| formula | symmetry | system | experiment | method | result |
|---|---|---|---|---|---|
| KAgZnS2 | Cmme | - | - | r2SCAN+rVV10 | crystal density 3.90 g/cm³; energy above the convex hull of competing phases 32 meV atom⁻¹; cohesive energy (E_coh) 3.24 eV atom⁻¹ |
| BaMo2O4 | P-1 | - | - | r2SCAN+U | crystal density 6.00 g/cm³; energy above the convex hull of competing phases 42 meV atom⁻¹ |
| K2MgSnO4 | P2/m | - | - | r²SCAN | formation enthalpy -2.1 eV atom⁻¹ |
| alpha′-NaV2O5 | - | - | optical gap 0.9 eV (single crystal, 300 K, ellipsometry) | HSE | calculated E_g^dir 1.54 eV |
| Li4Si | P-3m1 | - | - | HSE | formation enthalpy 0.0 eV atom⁻¹ |
| MgSbAsO6 | P312 | - | - | r²SCAN | net magnetization 0.0 μ_B/atom |
| SrLaTi2O6 | Imm2 | - | - | r2SCAN+U | crystal density 5.72 g/cm³; energy above the convex hull of competing phases 10 meV atom⁻¹; total density of states (TDOS) at E_F 0.20 per eV per atom |
| EuPtSn | Pnma | - | - | r²SCAN | V/N 23 A^3/atom |
| LiTiMnH6 | P63mc | no spin | - | r²SCAN | V/N 6 A^3/atom |
| GdCoIr2B2 | Cmmm | - | - | r2SCAN, from the elastic constants | polycrystalline longitudinal sound velocity 5.60 km/s; polycrystalline transverse sound velocity 3.22 km/s; θ_D from the elastic constants C_ij 458 K |
| Co2ZrAl | Fm-3m | - | - | GGA-PBE | formation enthalpy -0.5 eV atom⁻¹ |
| Cu3NbTe2Se2 | Cmm2 | - | - | r²SCAN | crystal density 5.88 g/cm³; energy above the convex hull of competing phases 2 meV atom⁻¹; cohesive energy (E_coh) 3.95 eV atom⁻¹ |
| ZrTaNb2Co2 | Fmm2 | - | - | r²SCAN | formation enthalpy -0.1 eV atom⁻¹ |
| t-HfO2 | - | - | HfO2 (P21/c): volume 11.53 Å³/atom (diffraction) | r²SCAN | V/N 11 A^3/atom |
| Ag5Fe3Al2Se10 | Pm | - | - | r²SCAN | V/N 24 A^3/atom |
| Ti4NiBi2 | I4/mcm | - | - | r²SCAN | formation enthalpy -0.3 eV atom⁻¹ |
| La2MnVO6 | P2_1/c | - | - | r2SCAN+U | donor d-state share of the VB top or acceptor d-state share of the CB bottom (whichever is smaller) 38 % |
| MgAl2Se4 | R-3m | - | - | r²SCAN | V/N 25 A^3/atom |
| Au3SBr | Pmma | - | - | HSE | calculated E_g^dir 2.40 eV |
| AcPtSb | P213 | - | - | HSE | calculated E_g^dir 0.21 eV |
| Rb2AlS2I | Ama2 | - | - | an optimally tuned hybrid with spin-orbit coupling | calculated bandgap 6.3 eV |
| BaBeNH | Pmc2_1 | - | - | GGA-PBE | formation enthalpy -0.7 eV atom⁻¹ |
| KLiMn2O5 | P1 | - | - | r2SCAN+U | crystal density 3.51 g/cm³ |
| CaCoO3 | P2_1/c | - | - | r2SCAN+U | crystal density 4.56 g/cm³; energy above the convex hull of competing phases 82 meV atom⁻¹ |